First-principles data

We ran GGA-PBEsol on AlNi₄Si in P6̄m2, No. 187 and found that its energy of formation is -0.55 eV per atom.

We ran SevenNet-0 (machine-learned potential) on AgCo in P6̄m2, No. 187 (-1.2% uniaxial strain along [11-20]) and found that its volume is 14.5 Å³ per atom.

When Au₂In in P6₃/mmc, No. 194 (at 15 GPa) is calculated with GGA-PBE, the volume is 17.6 Å³ per atom.

When Ga₂N₃Sc in P3m1, No. 156 is calculated with PET-OMat-S (machine-learned potential), the volume is 12.8 Å³ per atom.

When BInN₂ in R3m, No. 160 is calculated with GGA-PBEsol, the volume is 10.4 Å³ per atom.

When LaScO₃ (lanthanum scandate) in P3̄m1, No. 164 (on the lattice of LaYO3) is calculated with GGA-PBEsol, the calculated smallest direct gap is 2.978 eV. As measured, unstrained LaScO3 (Pnma) has a band gap of 6.0 eV (onset of optical conductivity).

We ran GGA-PBEsol on a 2D form of GaSe (gallium selenide) (on the lattice of GaTe) and found that its electron affinity is 4.73 eV.

When Ru2GaP in P21 (-1% uniaxial strain along [001]) is calculated with MACE-MPA-0 (machine-learned potential), the volume is 13.7 Å³ per atom.

When AsFH₄ in P6₃mc, No. 186 is calculated with GGA-PBEsol, the calculated smallest direct gap is 4.983 eV.

When LaCo2Ge2 in I4/mmm (at 8 GPa) is calculated with DFT-LDA, the lattice constant a is 3.903 Å, the lattice constant c is 10.01 Å, the density is 8.758 g/cm³, the mean distance to the nearest neighbour is 2.434 Å and the mean distance from the Co site to its 4 nearest neighbours is 2.276 Å. Measurements on LaCo2Ge2 (I4/mmm) at ambient pressure find a = 4.11, c = 10.26 Å (powder X-ray diffraction).

We ran GGA-PBEsol on zinc-blende ZnSe in F-43m (-1.2% uniaxial strain along [110]) and found that its density is 5.376 g/cm³, its mean distance to the nearest neighbour is 2.435 Å, its shortest distance from Se to its first shell of neighbours is 2.435 Å, its longest distance from Se to its first shell of neighbours is 2.440 Å and its mean transverse strain is 0.357 %. In experiments on unstrained ZnSe (cubic, F-43m), the density is 5.266 g/cm³ (300 K).

We ran r²SCAN on LiSbTe₂ in P3̄m1, No. 164 and found that its calculated smallest direct gap is 1.062 eV.

We ran PBE+D3(BJ) on half-Heusler AuMgSn and found that its bulk modulus is 74 GPa.

We ran PBE+D4 on ordered InSe₀.₅S₀.₅ in P6̄m2, No. 187 and found that its bulk modulus is 31 GPa.

When Al₂Mg₃O₆ in R3m, No. 160 is calculated with r²SCAN, the calculated band gap is 4.41 eV.

When Al₂LaO₆Y in R32, No. 155 (+2% uniaxial strain along [0001]) is calculated with GGA-PBEsol, the calculated band gap is 4.37 eV.